Q: What does r²SCAN give for the (010) surface of NiZnS4 in P21/c (8.6 Å film)?
A: The surface energy is 0.33 J/m².

Task: estimate the GGA-PBE result for the (010) surface of SnGe2Te3 in Cm (8.6 Å film).
Answer: ionization potential 4.71 eV

Task: estimate the GGA-PBE result for Mg$_2$AsI(11-20) surface in R3m (film thickness 6.6 Å) (remark: doubtful: the cell's symmetry or starting geometry may have kept it from a lower structure).
Answer: electron affinity 3.54 eV

Q: What does LDA give for indium gallium zinc oxide in Cm?
A: The volume is 11.4 Å³ per atom.

Q: What does GGA-PBE give for trisilver tetroxide(010) surface in P2$_1$/c (film thickness 13.9 Å)?
A: The calculated band gap is 0.00 eV.

Task: estimate the PBEsol+D3 result for ordered Cs$_{0.5}$Rb$_{0.5}$TlCl$_3$ in F-43m.
Answer: mean electron effective mass 0.29 electron masses

Task: estimate the GGA-PBE result for Ga substituting for Be in BeF2 in P6222 (1 in 9) (remark: doubtful: it includes the strain energy of another functional's geometry).
Answer: substitution energy 4.61 eV

Task: estimate the GGA-PBE result for a neutral Al vacancy (next to 3 As and 1 P) in Ga2Al2P3As in R3m (32-atom cell) (remark: doubtful).
Answer: net spin moment of the cell 0.260 μB and largest spin moment on one atom 0.062 μB

Task: estimate the LDA+SOC result for LaGa$_2$(10-11) surface in P6/mmm (film thickness 5.7 Å) (remark: doubtful).
Answer: density of states within about 0.2 eV of the Fermi level 0.324 states/eV per atom

Task: estimate the PBE+D4 result for Ga$_3$AsBi$_2$(010) surface in Imm2 (film thickness 19.4 Å).
Answer: calculated band gap 0.00 eV

Task: estimate the LDA result for Ti$_3$Cr$_3$S(010) surface in Cm (film thickness 11.4 Å) (remark: doubtful).
Answer: work function 3.48 eV

Task: estimate the GGA-PBEsol result for ordered Sc$_{0.5}$Ga$_{0.25}$Al$_{0.25}$N(110) surface in P4/mmm (film thickness 8.7 Å).
Answer: electron affinity 3.31 eV

Task: estimate the r²SCAN result for a sheet of Si3H (with Br for the outermost H).
Answer: electron affinity 4.42 eV

In experiments on Al3GaO6 (alloy, R-3c), the band gap is 7.88 eV (film, XPS energy-loss onset).
Task: estimate the WC result for N substituting for O (site 3 of 6) in Al3GaO6 in Cm (1 in 24).
Answer: calculated widest gap near the Fermi level 2.997 eV and calculated gap between filled and empty levels 0.536 eV

Q: What does vdW-DF-C09 give for lanthanum orthotantalate(010) surface in Cmc2$_1$ (film thickness 15.0 Å) (remark: doubtful: it includes the strain energy of another functional's geometry)?
A: The surface energy is 1.02 J/m².

Q: What does GGA-PBE give for PbSi$_9$(11-20) surface in R3m (film thickness 4.0 Å)?
A: The work function is 4.23 eV.

Q: What does LDA give for MoSiC$_2$(11-20) surface in P3m1 (film thickness 6.2 Å) (remark: doubtful: it includes the strain energy of another functional's geometry)?
A: The surface energy is 2.25 J/m².

Q: What does GGA-PBEsol give for a (001) thin film of muriate of potash (about 12 Å thick, with gold in place of the outermost potassium)?
A: The calculated smallest direct gap is 1.418 eV.

Task: estimate the GGA-PBEsol result for ordered Ta$_{0.5}$Nb$_{0.5}$N(100) surface in Imm2 (film thickness 4.4 Å).
Answer: mean distance to the nearest neighbour 2.094 Å, distance between the film's outermost nuclei 2.793 Å and shortest distance between two atoms 2.039 Å

In the lab, bulk Sb2SeTe2 (R-3m) shows a band gap of 0.34 eV (296 K, optical transmission).
Q: What does HSE give for a sheet of tetradymite-type Sb2SeTe2 in R-3m (3 layers)?
A: The calculated smallest direct gap is 0.464 eV.

Q: What does GGA-PBE give for In2PSb in P3m1?
A: The calculated gap between filled and empty levels is 0.000 eV and the calculated widest gap near the Fermi level is 0.305 eV.

Q: What does GGA-PBEsol give for a neutral C vacancy defect (next to 6 Ta) in Ta$_3$WC$_2$ in P3m1 (24-atom supercell)?
A: The density of states within about 0.4 eV of the Fermi level is 0.466 states/eV per atom.

Experimentally, SrF2 (Fm-3m) has a volume of 15.54 Å³/atom (diffraction).
Q: What does PET-MAD-S 1.6 (machine-learned potential) give for cubic strontium difluoride?
A: The volume is 16.2 Å³ per atom.

In experiments on undoped AlN (wurtzite, P63mc), the band gap is 6.2 eV (298 K).
Q: What does r²SCAN give for Al-site Ga in 2H-aluminium nitride (1/24 substitution)?
A: The calculated widest gap near the Fermi level is 4.787 eV and the calculated gap between filled and empty levels is 4.787 eV.